Calculated properties

Within r²SCAN, TiMo2Ni (space group R-3m) is found to have a D(E) averaged from about 0.2 eV below to about 0.2 eV above EF of 1.244 states/eV per atom and a Fermi velocity averaged over the Fermi surface of 2.669 10⁵ m/s.
Ta2Pt3S6Se4 (space group P3m1) was studied in r²SCAN+D3(BJ), where its D(E) averaged from about 0.4 eV below to about 0.4 eV above EF equals 0.266 states/eV per atom.
Within r²SCAN, SrO2 (space group C2/c) (+1.5% shear strain between [010] and [001]) (remark: doubtful: the differences between the cells may be largely numerical noise or rounding) is found to have an orientationally averaged effective hole mass (harmonic average) of 1.831 m_e.
LaPdSi2 (space group Cmcm) ((001) plane strained biaxially by +2.25%, remaining dimensions unchanged) was studied in PBEsol, where its D(E) averaged from about 0.2 eV below to about 0.2 eV above EF equals 0.430 states/eV per atom, its ΔE vs. the undeformed cell equals 14.85 meV/atom and its mean biaxial stress (tension positive) equals 5.232 GPa.
Within HSE06+BSE, ordered Sc0.25Ga0.5In0.25N (space group Pmm2) is found to have a median optical transition energy of 5.910 eV.
Within vdW-DF3-opt2, Ca2Ti2O5 (space group P4/mmm) is found to have a computed band gap Eg of 0.00 eV.
Co7Ni3 (space group C2/m) was studied in PBEsol, where its total magnetic moment per atom equals 1.33 μB/atom.
Within rev-vdW-DF2, silver aluminate (AgAlO2) (space group I-42d) is found to have a volume per atom of 12.8 Å³ per atom. Experimentally, AgAlO2 (P63/mmc) has a volume of 11.09 Å³/atom (diffraction).
ZrMoSe2Te2 (space group P-3m1) was studied in r²SCAN+rVV10, where its D(E) averaged from about 0.4 eV below to about 0.4 eV above EF equals 0.510 states/eV per atom.
Within r²SCAN, C4N5S3 (space group P-1) (under an applied pressure of 3 GPa) is found to have a D(E) averaged from about 0.4 eV below to about 0.4 eV above EF of 0.153 states/eV per atom.
TiMoGe (space group Pnma) was studied in PBEsol, where its D(E) averaged from about 0.4 eV below to about 0.4 eV above EF equals 0.548 states/eV per atom.
TaPCl (space group Cm) was studied in vdW-DF-C09 (remark: without LO-TO splitting), where its highest Γ-point phonon frequency equals 458 cm⁻¹.
Within HISS, TaIrCo4 (space group F-43m) (under biaxial strain of -1.5% in the (001) plane) (remark: doubtful: the cells may be in different spin or electronic states, so their differences needn't come from the stated change) is found to have a D(E) averaged from about 0.2 eV below to about 0.2 eV above EF of 0.278 states/eV per atom, a near-EF spin polarization of -72.29 % and a maximum local spin moment of 2.094 μB.
Within PET-OMat-S+D3(BJ) (machine-learned potential), LiNbRuSi (space group F-43m) is found to have a volume per atom of 13.4 Å³ per atom.
Within PBEsol+D3, AuS2Cl (space group C2221) is found to have an orientationally averaged effective hole mass (harmonic average) of 1.593 m_e.
Within LAK, MgMnPt2N (space group P4/mmm) (remark: not the ground state; doubtful) is found to have a formation energy from the elements of -0.24 eV per atom.